Computed values

Formula; Space group; Functional; Remark; Highest zone-center phonon frequency [cm-1]; experiment
monoclinic CrCaOTe2; C2/m, #12; DFT (r2SCAN); "has imaginary modes; without LO-TO splitting"; 513; -
tetragonal BiCa2Ba2SbSe; I4mm, #107; r2SCAN+rVV10; without LO-TO splitting; 343; -
BaAs2; Pc; r2SCAN+rVV10; without LO-TO splitting; 246; -
monoclinic C6H4CuN6O2; P2_1/m, #11; r2SCAN+rVV10; without LO-TO splitting; 3244; -
orthorhombic Na2TbMoO8P; Ibca, #73; DFT (r2SCAN); without LO-TO splitting; 1144; -
CaPd2F11; I4/mcm; DFT (r2SCAN); "has imaginary modes; without LO-TO splitting"; 698; -
orthorhombic Ga2Ca5As6; Pbam, #55; DFT (r2SCAN); without LO-TO splitting; 272; -
orthorhombic alumina (Al2O3); Pbca, #61; DFT (r2SCAN); without LO-TO splitting; 859; Al2O3 (corundum, R-3c): highest zone-centre phonon 751 cm⁻¹ (ceramic, Raman backscattering)
triclinic C2H14F2Fe2N2O10S2; P-1, #2; r2SCAN+U+rVV10; without LO-TO splitting; 3619; -
trigonal RhSeF; P3m1, #156; r2SCAN+rVV10; without LO-TO splitting; 352; -
monoclinic BiAs3Se6; P2_1/m, #11; r2SCAN+rVV10; without LO-TO splitting; 257; -
La2MgMnO6; C2/m; r2SCAN+U; "has imaginary modes; without LO-TO splitting"; 720; -
infinite-layer FeSrO2; P4/mmm, #123; r2SCAN+U; without LO-TO splitting; 520; -
thortveitite-type manganese pyrophosphate; C2/m, #12; r2SCAN+U; "has imaginary modes; without LO-TO splitting"; 1103; -
monoclinic BeLiN; P2_1/c, #14; DFT (r2SCAN); without LO-TO splitting; 1040; -
SbOF; Pnma; r2SCAN+rVV10; "has imaginary modes; without LO-TO splitting"; 721; -
rhombohedral AgB3F12; R3c, #161; DFT (r2SCAN); "has imaginary modes; without LO-TO splitting"; 1306; -
SrThBr6; Pmma; r2SCAN+rVV10; without LO-TO splitting; 179; -
Pr2O2Se; P-3m1; DFT (r2SCAN); without LO-TO splitting; 416; -
tetragonal RuLaGe; P4/nmm, #129; DFT (r2SCAN); without LO-TO splitting; 244; -
monoclinic Sn2In2Te5; C2/m, #12; r2SCAN+rVV10; "has imaginary modes; without LO-TO splitting"; 195; -
cubic Ti3MgN; Pm-3m, #221; DFT (r2SCAN); without LO-TO splitting; 602; -
cubic InY3O; Pm-3m, #221; DFT (r2SCAN); without LO-TO splitting; 386; -
rhombohedral NiBO3; R-3c, #167; r2SCAN+U; "has imaginary modes; without LO-TO splitting"; 1210; -
ZrFeSi; Pnma; DFT (r2SCAN); without LO-TO splitting; 386; -
rhombohedral ZrPdF6; R-3, #148; DFT (r2SCAN); without LO-TO splitting; 618; -
monoclinic DySr2SbO6; P2_1/c, #14; DFT (r2SCAN); without LO-TO splitting; 747; -
alpha-Hf(HPO4)2·H2O; -; r2SCAN+rVV10; without LO-TO splitting; 3725; -
triclinic MoBaF6; P-1, #2; r2SCAN+U; without LO-TO splitting; 609; -
cubic Ta4C3N; Pm-3m, #221; DFT (r2SCAN); "has imaginary modes; without LO-TO splitting"; 619; -
rhombohedral AlPrH6; R-3m, #166; DFT (r2SCAN); "has imaginary modes; without LO-TO splitting"; 1713; -
NiHfTeO6; P-31c; r2SCAN+U; without LO-TO splitting; 689; -